First-principles data

rhombohedral Ni3Se2 (R32), -1.5% biaxial strain in the (0001) plane by CHGNet 0.3.0 (machine-learned potential) => cell volume per atom 15 Å³ per atom; vs expt.: unstrained Ni3Se2 (R32): volume = 15.22 Å³/atom (diffraction)
K₂La₂Mn₃O₁₀ (#139) by PBE+U => lattice parameter a 3.860 Å, cell length c 29.36 Å
Cu₄OsN₄ (#215) by PET-OMat-S (machine-learned potential) => cell volume per atom 11 Å³ per atom
Zr₂TiSnS₈ (#15) by r2SCAN+rVV10 => harmonic mean of the directional hole effective masses 0.354 m_0
CoPt₃Si₄ (#6), (001) plane strained biaxially by +1.5%, remaining dimensions unchanged by AM05 => density of electronic states g(E) within roughly 0.2 eV on either side of the Fermi level 0.288 states/eV per atom
CuInI₄ (#166) by DFT (PBEsol) => ΔHf -0.3 eV per atom
NbGeO₄ (#65) by r2SCAN meta-GGA => wavenumber of the lowest-lying optical phonon at the Brillouin zone centre (negative if imaginary) 137.7 1/cm
wurtzite SiGe by DFT (PBE) => ΔHf 0.0 eV per atom